rhombohedral Ti2PdAl3 (R-3m) was studied in EAM (force field) (remark: doubtful: it relaxed to a cell whose proportions differ from the given one's by over 8%), where its cell volume per atom equals 17 Å³/atom. Within DFT-r2SCAN, Ag2CdGeTe4 (I-42m) is found to have a cell volume per atom of 32 Å³/atom. Within PET-MAD-S 1.6 (machine-learned potential), tetragonal FrTl2NbSe4 (I-42m) is found to have a cell volume per atom of 35 Å³/atom. Within DFT-PBEsol, tetragonal SrCu2O2 (I41/amd) (ε_[110] = -1.6%, uniaxial) is found to have a cell volume per atom of 14 Å³/atom. Within DFT-PBEsol, monoclinic Rb4NbO4 (C2/m) is found to have a cell volume per atom of 23 Å³/atom. zincblende MgTe (ε_[001] = -1%, uniaxial) was studied in DFT-r2SCAN, where its cell volume per atom equals 34 Å³/atom. As measured, unstrained MgTe (P63mc) has a volume of 33.00 Å³/atom (diffraction). monoclinic ordered Sn0.5Si2.5N4 (Pm) was studied in PET-MAD-S 1.6 (machine-learned potential), where its cell volume per atom equals 11 Å³/atom. cubic RbPN2 (Fd-3m) was studied in DFT-PBEsol, where its cell volume per atom equals 13 Å³/atom. Mo6PtGa (Pm-3) was studied in DFT-PBEsol, where its cell volume per atom equals 15 Å³/atom. KInCl4 (I41/a) was studied in r2SCAN+rVV10, where its cell volume per atom equals 29 Å³/atom. SrRhGa (P4/nmm) was studied in optB86b-vdW, where its cell volume per atom equals 23 Å³/atom. orthorhombic HfMo (Cmme) was studied in optPBE-vdW, where its cell volume per atom equals 19 Å³/atom.